Simulation summary

| Crystal | Space group | Theory | Remark | Result | measured |
|---|---|---|---|---|---|
| Ru₂NiAl₂ | No. 107 | r2SCAN | - | calculated band gap 0.00 eV | - |
| 2H-gallium antimonide | - | r2SCAN | without LO-TO splitting | maximum zone-center phonon frequency (no LO-TO splitting) 225 1/cm | GaSb (F-43m): highest zone-centre phonon 226 cm⁻¹ (by Raman scattering, on a bulk sample) |